PET-MAD-S 1.6 (machine-learned potential) run on Hg2S (Pn-3m) finished: cell volume per atom = 34.4 Å³/atom
DFT (r2SCAN) run on ordered RuGe0.5Si0.5 (P4/mmm) finished: elastic modulus C44 = 70.87 GPa, Drude plasma energy ħω_p averaged over directions = 5.882 eV, basal-plane Drude plasma energy ħω_p = 6.182 eV, intraband plasma frequency ωp (E ∥ c) = 5.231 eV, ρ0λ averaged over transport directions = 16.01 10⁻¹⁶ Ω m², bulk resistivity × MFP, basal plane = 14.71 10⁻¹⁶ Ω m²
GW (G0W0 from LDA) run on cubic aluminum monophosphide, under an applied pressure of 6 GPa finished: calculated smallest direct gap = 4.562 eV; vs experimental value: AlP (F-43m) at ambient pressure: smallest direct gap 3.62 eV (experimental value from Madelung's handbook)
PBE0@PBE run on 2H-SiC (P63mc) finished: calculated Eg = 3.82 eV; vs experimental value: band gap 3.2 eV (2H)
GLLB-SC run on InAl2N3 (I-4m2) finished: conduction-band effective mass = 0.24 m_e
PBEsol on HSE06 bands+SOC run on macedonite (lead(II) titanate) finished: μh (300 K, directional average) = 74.52 cm²/(V s), basal-plane μp at 300 K = 93.68 cm²/(V s), hole mobility along the c axis at 300 K = 36.21 cm²/(V s), hole mobility at 300 K averaged over directions in the strained plane = 93.68 cm²/(V s), 300 K hole mobility in the direction normal to the strained plane = 36.21 cm²/(V s)
PET-OMat-S (machine-learned potential) run on wurtzite boron nitride, (10-10) plane strained biaxially by +2% finished: lowest optical phonon frequency at Γ (imaginary shown as negative) = 452.5 cm^-1, orientation-averaged phonon thermal conductivity at 300 K = 491.4 W/(m·K), in-plane (⊥ c) lattice thermal conductivity at 300 K = 517.3 W/(m·K), κph ∥ c at 300 K = 439.6 W/(m·K), mean phonon thermal conductivity κph at 300 K, excluding phonon-isotope scattering = 918.8 W/(m·K); vs experimental value: unstrained BN (cubic, F-43m): thermal conductivity 6 W/(cm K) (polycrystal); unstrained BN (hexagonal, P63/mmc): thermal conductivity 400 W/(m K) (in the basal plane, 298 K, bulk, approximate), thermal conductivity 3 W/(m K) (along c, approximate value)
DFT-PBEsol run on antifluorite disodium telluride, under an applied pressure of 3 GPa finished: cell volume per atom = 28.2 Å³/atom; vs experimental value: Na2Te (Fm-3m) at ambient pressure: volume 32.42 Å³/atom (diffraction)
DFT-PBEsol run on ordered Sc0.5Al0.5N (P4/mmm), -1.5% uniaxial deformation along [110] finished: bulk elastic modulus = 234 GPa
DFT (r2SCAN) run on zinc blende ZnS, under an applied pressure of 4.5 GPa finished: hole conductivity effective mass (directional harmonic mean) = 0.395 m_e; vs experimental value: ZnS (zincblende, F-43m) at ambient pressure: hole mass 0.59 m_e (300 K)
DFT-PBE run on sphalerite zinc telluride, (110) plane strained biaxially by -1.5% finished: conduction-band effective mass = 0.09 m_e; vs experimental value: unstrained ZnTe (F-43m): electron mass 0.124 m_e
PET-MAD-S 1.6 (machine-learned potential) run on gamma-TiAl (P4/mmm), +3% biaxial strain in the (001) plane (remark: without LO-TO splitting) finished: highest-frequency Γ mode without LO–TO splitting = 327 cm^-1
DFT-PBE run on AlB2N2P (P3m1) (remark: without LO-TO splitting) finished: highest-frequency Γ mode without LO–TO splitting = 1033 cm^-1
PBE+SOC run on antifluorite dilithium selenide (Fm-3m) finished: conduction-band effective mass = 0.45 m_e
PW91 run on LiPt (P-6m2) finished: (ρλ)_c = 29.99 10⁻¹⁶ Ω m²
DFT-PBE run on K4HBr3 (Pm-3m) finished: VRH shear modulus G = 7.63 GPa, Young's modulus (Voigt–Reuss–Hill average) = 19.31 GPa, maximum zone-centre phonon frequency ω_max of the modelled cell = 280.2 cm^-1, Poisson's ratio (Voigt–Reuss–Hill average) = 0.266, polycrystalline longitudinal elastic wave velocity vl = 3.216 km s⁻¹, polycrystalline shear wave velocity = 1.815 km s⁻¹